Simulation summary

| Formula | Space group | Theory | Result | experiment |
|---|---|---|---|---|
| Mn2O3 | Pbcn | r2SCAN+rVV10 | average volume per atom 10.1 A^3/atom | Mn2O3 (Ia-3): volume 10.43 Å³/atom (diffraction) |
| Sr2SiS4 | Pnma | r2SCANh | calculated energy gap 4.12 eV | Sr2SiS4 (monoclinic P21/m): band gap 4.35 eV (powder, diffuse reflectance) |
| MgFe4Al8 | I4/mmm | DFT-r2SCAN | average volume per atom 14.3 A^3/atom | - |
| PtI3Cl | Pc | r2SCAN+rVV10 | average volume per atom 32.4 A^3/atom | - |
| ScAlGe | Cmcm | DFT-PBE | average volume per atom 18.2 A^3/atom | - |
| KHF2 | C2 | DFT-HSE06 | calculated energy gap 9.30 eV | - |
| LaGaI | P-3m1 | r2SCAN+rVV10 | average volume per atom 32.2 A^3/atom | - |
| CaFeO(BO3) | Cm | DFT-r2SCAN | density 3.66 g/cm3; energy relative to the most stable decomposition products 49 meV atom⁻¹; E_coh per atom 6.00 eV/atom | - |